Calculations on a nanosheet of zirconium oxysulfide (P3m1) (2 layers) with LDA (remark: doubtful) yield an IP of 3.6 eV.
Calculations on ScInN2 (Pmmn) with PET-MAD-S 1.6 (machine-learned potential) yield a Debye temperature derived from elastic moduli of 612.3 K.
Calculations on the (001) surface of ZrTiO4 (P2/c) (10.2 Å film) with LDA yield a calculated E_g (direct) of 2.216 eV. In experiments on bulk ZrTiO4 (alloy, Pbcn), the band gap is 3.65 eV (diffuse reflectance at room temperature).
Calculations on a (100) film of MgZnF4 (about 13 Å thick ({110} on the underlying tetragonal axes)) with HSE06@PBE yield a CBM depth below vacuum of 4.3 eV.
Calculations on CaN2 (I4/mmm) with PBE yield an electronic density of states near the Fermi level (within about 0.2 eV) of 0.440 states/eV per atom and a mean Fermi velocity ⟨v_F⟩ of 5.511 10⁵ m/s.
With GFN1-xTB (tight binding), we obtain for a neutral germanium-on-silicon antisite defect (Ge_Si) in SiGe (P3m1) (36-atom cell) a calculated maximum gap around the Fermi energy of 0.419 eV and a calculated occupied-unoccupied gap of 0.419 eV. When Si0.5Ge0.5 (alloy, amorphous) is measured, the optical gap is 1.43 eV (film, hydrogenated a-Si,Ge:H, about 50 at.% Ge, magnetron sputtered, Tauc plot).
With PBEsol, we obtain for the (110) face of half-Heusler BiCuMg (4.5 Å film) (remark: doubtful) an electronic density of states near the Fermi level (within about 0.2 eV) of 0.167 states/eV per atom.
With rev-vdW-DF2, we obtain for a sheet of PbTiTe3 (R3m) (1 layer) an average distance from each atom to its closest neighbor of 2.877 Å, a geometric thickness (center to center of the outermost atoms) of 8.136 Å and a lattice parameter a of 3.954 Å.
Calculations on lautite (CuAsS) (Pnma) with r2SCAN yield an electronic density of states near the Fermi level (within about 0.4 eV) of 0.071 states/eV per atom.
With r2SCAN, we obtain for RuTeSe (P213) a highest Gamma-point phonon wavenumber of the calculated cell of 252.7 cm⁻¹ and an E_mix (ref. RuTe2 and RuSe2, both Pa-3) of 10.78 meV atom⁻¹.
Calculations on the (010) face of tantalum pentoxide (Cmmm) (6.6 Å film) with SCAN yield a calculated E_g (direct) of 3.368 eV. Experimentally, bulk Ta2O5 (Amm2) has a band gap of 4.0 eV (powder, diffuse reflectance).
Calculations on the (11-20) face of ZnCdSe2 (R3m) (4.1 Å film) with HSE06@PBE yield a calculated E_g (direct) of 3.012 eV. When bulk ZnCdSe2 (alloy, F-43m) is measured, the band gap is 2.1 eV (experimental value quoted from Adachi's 2009 compilation).
With PBE, we obtain for the (001) face of B20 chromium monosilicide (6.8 Å film) (remark: doubtful: it includes the strain energy of another functional's geometry) a surface energy γ of 2.2 J/m2.
With PBEsol, we obtain for the (110) face of rutile (titanium dioxide) (16.2 Å film) a surface energy γ of 0.7 J/m2. Experiment gives TiO2 (rutile, P42/mnm) a mean surface energy of 2.2 J/m² (anhydrous surface).
Calculations on a neutral magnesium-on-zinc antisite defect (Mg_Zn) in Zn2Mg3O5 (R-3m) (40-atom cell, from the pure elements) with PBEsol yield a formation energy E_f of -2.9 eV.
With LDA, we obtain for an arsenic dopant on a silicon site (As_Si) (10-fold site) in PdRuSi4 (R-3m) (1 in 16) (remark: doubtful: it includes the strain energy of another functional's geometry) a ΔE_sub of 0.5 eV.
With PBEsol, we obtain for the (010) face of GaIn4PAs4 (Imm2) (6.3 Å film) a CBM depth below vacuum of 4.7 eV.
Calculations on Sn2V2S6TeSe (P3m1) with rVV10 yield a formation enthalpy of -0.6 eV atom⁻¹.
Calculations on the (100) face of chromium tantalate (Cmmm) (6.5 Å film) with PBEsol yield a surface energy γ of 1.4 J/m2.
With PBEsol, we obtain for a film, in (10-10) orientation, of aluminum nitride (about 8 Å thick, with In for the outermost Al) an IP of 4.8 eV.
Calculations on the (111) face of ZnAu3 (Pm-3m) (7.0 Å film) with LDA (remark: doubtful: it includes the strain energy of another functional's geometry) yield a surface energy γ of 1.3 J/m2.
Calculations on the (110) surface of CsKS (F-43m) (10.9 Å film) with PBE+D3(BJ) (remark: doubtful: it includes the strain energy of another functional's geometry) yield a surface energy γ of 0.3 J/m2.
With PBEsol, we obtain for the (11-20) face of HfIn2MgO6 (P-3m1) (3.5 Å film) a CBM depth below vacuum of 4.1 eV.
With PBE, we obtain for MnCdTe2 (R3m) (remark: not the ground state) a lattice parameter a of 4.601 Å, a length of lattice vector c of 22.30 Å, a mass density of 5.147 g/cc, an average distance from each atom to its closest neighbor of 2.772 Å and a minimum atomic pair distance r_min of 2.729 Å.
Calculations on Ti2GeSiO8 (C2) with PBEsol yield a V/N of 20 A^3/atom.
With PBEsol, we obtain for a chromium dopant on a niobium site (Cr_Nb) in niobium phosphide (P-6m2) (under +1.5% of biaxial strain in the (0001) plane, 5.56% Cr) an electronic density of states near the Fermi level (within about 0.4 eV) of 0.336 states/eV per atom.
With r2SCAN, we obtain for the (100) surface of LaRu2Si2 (I4/mmm) (4.2 Å film) (remark: doubtful: it includes the strain energy of another functional's geometry) a surface energy γ of 2.1 J/m2.
With r2SCAN, we obtain for a nanosheet of GaCuBr4 (P2/m) (2 layers) a calculated E_g (direct) of 0.514 eV.
With r2SCAN+rVV10, we obtain for an antimony dopant on a tellurium site (Sb_Te) (site 2 of 4) in SnGe4STe4 (Cm) (1 in 12) a lattice parameter a of 7.116 Å, a b-axis length of 4.163 Å, a length of lattice vector c of 17.91 Å, an average distance from the dopant site to its 3 nearest neighbors of 2.765 Å and a ΔV_atom/V_atom of -1.779 %.
With LDA, we obtain for β-molybdenum ditelluride (remark: doubtful: it includes the strain energy of another functional's geometry) a formation enthalpy of -0.3 eV atom⁻¹. Experiment gives MoTe2 (P21/m) a formation enthalpy of -84 kJ/mol (powder, 298.15 K, quoted from O'Hare and Hope).
Calculations on the (110) surface of Ti2CrN3 (I4/mmm) (8.4 Å film) with PBE yield an average distance from each atom to its closest neighbor of 2.013 Å, a film thickness (nucleus to nucleus) of 6.623 Å and a minimum atomic pair distance r_min of 1.956 Å.
Calculations on VTaSe8 (P422) with PBEsol yield a calculated band-gap energy of 0.0 eV.